Computed values

Sc₂GeS₄ (space group #12)
functional: HSE06 hybrid DFT
calculated minimum direct band gap: 1.823 eV

HfZr₃Si₂C₆ (space group #156)
functional: ωB97X
calculated minimum direct band gap: 5.519 eV

SrPb₃Po₄ (space group #221)
functional: B1WC
calculated minimum direct band gap: 1.069 eV

MoOBrCl3 (space group P1)
functional: HSE06 hybrid DFT
calculated minimum direct band gap: 1.730 eV

GeH₄ (space group #217), under 1 GPa
functional: TPSSh
calculated minimum direct band gap: 7.689 eV

CdSeO4 (space group Cmcm)
functional: DFT (PBEsol)
calculated minimum direct band gap: 2.201 eV

vacancy-ordered double perovskite Cs₂PtBr₆
functional: HSE06 hybrid DFT
calculated minimum direct band gap: 2.382 eV
lab value: optical gap = 1.88 eV (powder)

Hf₂SnS₄Se₂ (space group #156), +1.5% biaxial strain parallel to (0001)
functional: rev-vdW-DF2
calculated minimum direct band gap: 1.241 eV

NaAuH₂S₂ (space group #6)
functional: PBEsol+SOC
calculated minimum direct band gap: 1.032 eV

Si3Ge4 (space group C2/m), at 1 GPa
functional: HSE06 hybrid DFT
calculated minimum direct band gap: 1.577 eV

C₃₀H₁₀F₆N₂O₄S₂ (space group #14)
functional: HISS
calculated minimum direct band gap: 1.684 eV

Zn₃CdHg₂S₆ (space group #1)
functional: PBEsol0
calculated minimum direct band gap: 2.619 eV

Ga₇AlS₈ (space group #156)
functional: rVV10
calculated minimum direct band gap: 1.208 eV

Cs3NbO4 (space group Imm2), +1.5% biaxial strain in the (001) plane, other dimensions held
functional: HSE06 hybrid DFT
calculated minimum direct band gap: 4.696 eV
E_strain: 1.256 meV per atom
average of the two in-plane principal stresses (tension taken as positive): 0.637 GPa

Mn₂GeSe₄ (space group #121)
functional: DFT (PBEsol)
calculated minimum direct band gap: 1.153 eV

In₂TaNbO₈ (space group #3)
functional: DD-RSH-CAM
calculated minimum direct band gap: 6.148 eV
median optical excitation energy: 10.54 eV

SbS₂ (space group #12), C2 before optimization
functional: HSE06+D3(BJ)
calculated minimum direct band gap: 2.086 eV

La2CdPtO6 (space group R-3), -2.4% uniaxial strain along [1-100]
functional: HSE06 hybrid DFT
calculated minimum direct band gap: 3.339 eV
E_strain: 1.269 meV per atom
σ (uniaxial, tension positive): 0.145 GPa

GeSb₄S₇ (space group #164), biaxially strained by +1.5% in the (0001) plane, cell otherwise fixed
functional: GLLB-SC
calculated minimum direct band gap: 0.959 eV

Li₂MgSiS₄ (space group #82), +1% biaxial strain parallel to (001)
functional: B1WC
calculated minimum direct band gap: 4.620 eV

PbH₄ (space group #15), under 2 GPa
functional: HSE06+D3(BJ)
calculated minimum direct band gap: 4.805 eV

CsGaTe₂ (space group #40), shear strain of +2.25% between the [100] and [001] directions
functional: DFT (PBEsol)
calculated minimum direct band gap: 1.335 eV

Sc₃InN₄ (space group #15), biaxially strained by +3% in the (001) plane, cell otherwise fixed
functional: DFT (PBEsol)
calculated minimum direct band gap: 0.956 eV

MgZn₄STe₄ (space group #119), ε = +4.5% along [110], all other strain components zero
functional: HSE06 hybrid DFT
calculated minimum direct band gap: 2.015 eV
E_strain: 11.19 meV per atom
σ (uniaxial, tension positive): 2.945 GPa